Calculated properties

Compound, Space group, System, Theory, Remark, Result, experimental value
rock-salt hafnium carbide, -, -, PBE, -, energy of formation -1.0 eV/atom, "formation enthalpy = -209.7 kJ/mol, or -1.087 eV/atom (fcc)"
R8 germanium, R-3, -, AM05, -, volume 21 Å³/atom, "Ge (Fd-3m): volume = 22.63 Å³/atom (298 K, diffraction)"
WReS2Te2, P-6m2, -, revPBE, -, density of states within about 0.2 eV of the Fermi level 0.401 states/eV per atom, -
Cs2PbZnBr6, Pmm2, -, r2SCAN, -, energy of formation -1.6 eV/atom, -
calcium stannate, Amm2, -, WC, -, calculated band gap 1.7 eV, CaSnO3 (Pnma): optical gap = 4.44 eV (at an unstated temperature)
Mn3Fe3Sn2N2, P-4m2, -, TPSS, doubtful, density of states within about 0.2 eV of the Fermi level 0.757 states/eV per atom; spin polarisation near the Fermi level -30.43 %; largest spin moment on one atom 2.539 μB, -
B20 manganese monosilicide, P213, -, PW91, -, density of states within about 0.2 eV of the Fermi level 0.628 states/eV per atom; spin polarisation near the Fermi level -44.09 %; largest spin moment on one atom 0.972 μB, "ordered moment = 0.4 μB (for Mn, roughly, in the limit of 0 K)"
Sr3Ti2ZrO9, P4/mmm, under 4 GPa, PBE, -, calculated band gap 1.8 eV, -
AuGaTe2, R3m, -, PET-OMat-S (machine-learned potential), -, bulk modulus 41 GPa, -
WMoS4, P-6m2, uniaxial strain ∥ [0001]: +1.2%, PBE+D3(BJ), -, calculated band gap 0.9 eV, "unstrained WMoS4 (alloy, P63/mmc): band gap = 1.4 eV (photoluminescence at ambient conditions)"
GeSi11, P3m1, -, r2SCAN, -, volume 20 Å³/atom, -
vanadium diboride, P63/mmc, -, PBEsol, -, elastic constant C33 629.9 GPa; elastic constant C44 254.1 GPa; Poisson's ratio (Hill average) 0.161; longitudinal speed of sound in a polycrystal 11.07 km/s; transverse speed of sound in a polycrystal 7.036 km/s; elastic Debye temperature 1143 K, "VB2 (P6/mmm): Debye temperature = 850 K (calorimetric, low-temperature specific heat)"
rutile GeO2, P42/mnm, -2% biaxial strain in the (001) plane, PBE, without LO-TO splitting, top optical phonon 822 cm-1, "unstrained GeO2 (rutile, P42/mnm): highest zone-centre phonon = 870 cm⁻¹ (B2g Raman)"
Hf3ScTi4Si8, Pm, -, PBEsol, -, mean distance from the Sc site to its 7 nearest neighbours 2.712 Å, -
TaSbSe5, Cmmm, at 20 GPa, PET-MAD-S 1.6 (machine-learned potential), -, volume 24 Å³/atom, -
Fe2CoNi2, I4mm, -, PET-OMat-S (machine-learned potential), -, volume 11 Å³/atom, -
clausthalite (lead selenide), -, initially in the B1 phase, rev-vdW-DF2, -, energy of formation -0.6 eV/atom, formation enthalpy = -102.9 kJ/mol (298 K)
beta-gallium selenide, -, -, PBE+D3(BJ), without LO-TO splitting, top optical phonon 303 cm-1, "highest zone-centre phonon = 306.4 cm⁻¹ (hexagonal layered (beta), single crystal, Raman scattering)"
Ti8CN7, Cmmm, -, PBE, -, density of states within about 0.4 eV of the Fermi level 0.401 states/eV per atom, -
NaHSn2O5, Cm, on the lattice of NaHZr2O5, HSEsol, -, calculated smallest direct gap 1.440 eV, -
MnP-type palladium monogermanide, Pnma, uniaxial strain ∥ [100]: -0.5%, PBE, -, "density of states within about 0.2 eV of the Fermi level 0.278 states/eV per atom; energy relative to the unstrained cell 0.027 meV/atom; uniaxial stress, positive in tension -0.249 GPa", -
fcc cobalt, -, -, PBE, -, density of states within about 0.2 eV of the Fermi level 1.145 states/eV per atom; mean Fermi velocity 3.824 10⁵ m/s; spin polarisation near the Fermi level -73.89 %; shear modulus (Hill average) 99.79 GPa; Young's modulus (Hill average) 260.8 GPa; elastic constant C11 301.0 GPa, "Young's modulus = 199.7 GPa (β (fcc), 298 K), C11 = 225 GPa (298 K); Co (P63/mmc): shear modulus = 77.47 GPa (polycrystal, averaged literature data, extrapolated to 0 K with empirical linear temperature law)"
CuZr, Cmcm, uniaxial strain ∥ [001]: +2%, vdW-DF-cx, -, density of states within about 0.2 eV of the Fermi level 0.962 states/eV per atom; mean Fermi velocity 2.347 10⁵ m/s, -
FeMn2CSi, P4/mmm, -, PBE, -, volume 10 Å³/atom, -